Simulation summary

Sr2BN2(N3) [P2/m, #10] by DFT (r2SCAN) => ε_∞ (r2SCAN) 3.43
Li2LuYO4 [I-4m2] by DFT (r2SCAN) => ε_∞ (r2SCAN) 3.58
strontium palladium oxide Sr2PdO3 [Immm, #71] by DFT (r2SCAN) => ε_∞ (r2SCAN) 5.07
rock-salt LiBr [Fm-3m, #225] by DFT (r2SCAN) => ε_∞ (r2SCAN) 3.25 [measured: electronic permittivity = 3.16 (square of refractive index)]
rubidium thallium aluminum fluoride RbTl2AlF6 [Fm-3m, #225] by DFT (r2SCAN) => ε_∞ (r2SCAN) 2.67
rubidium potassium silver arsenide RbK2Ag3As2 [R-3m, #166] by DFT (r2SCAN) => ε_∞ (r2SCAN) 7.30
radium strontium iodide RaSr2I6 [P-31m, #162] by DFT (r2SCAN) => ε_∞ (r2SCAN) 3.20
K3NCl6 [C2/m, #12] by DFT (r2SCAN) => ε_∞ (r2SCAN) 2.82
IrTeBr [P3m1, #156] by DFT (r2SCAN) => ε_∞ (r2SCAN) 9.34
monoclinic NaSbS2 by DFT (r2SCAN) => ε_∞ (r2SCAN) 6.87
NaBiO2 [C2/c] by DFT (r2SCAN) => ε_∞ (r2SCAN) 4.66
barium lead mercury fluoride BaPbHgF6 [P3m1, #156] by DFT (r2SCAN) => ε_∞ (r2SCAN) 2.90
double perovskite Ba2CdWO6 by DFT (r2SCAN) => ε_∞ (r2SCAN) 4.44
Cs2PoBr6 [Fm-3m, #225] by DFT (r2SCAN) => ε_∞ (r2SCAN) 3.78
TlPt2S3 [P-3m1] by DFT (r2SCAN) => ε_∞ (r2SCAN) 14.55
Ba2BiSbO6 [C2/m, #12] by DFT (r2SCAN) => ε_∞ (r2SCAN) 4.90
ordered Li2Zr0.5Ti0.5O3 [C2, #5] by DFT (r2SCAN) => ε_∞ (r2SCAN) 4.00
low-cristobalite AlPO4 [C2221, #20] by DFT (r2SCAN) => ε_∞ (r2SCAN) 2.11 [measured: AlPO4 (P3221): electronic permittivity = 2.35 (along c, optical value quoted from Weber's handbook)]
RhOF [Pmn21, #31] by DFT (r2SCAN) => ε_∞ (r2SCAN) 11.72
antifluorite Na2Te by DFT (r2SCAN) => ε_∞ (r2SCAN) 3.89
CdAlSbTe [R3m, #160] by DFT (r2SCAN) => ε_∞ (r2SCAN) 8.96
sodium aluminum oxide NaAlO2 [Fd-3m, #227] by DFT (r2SCAN) => ε_∞ (r2SCAN) 2.87
Sr3Sc2O5Cl2 [I4/mmm, #139] by DFT (r2SCAN) => ε_∞ (r2SCAN) 3.62
GaGeTe [R-3m, #166] by DFT (r2SCAN) => ε_∞ (r2SCAN) 10.51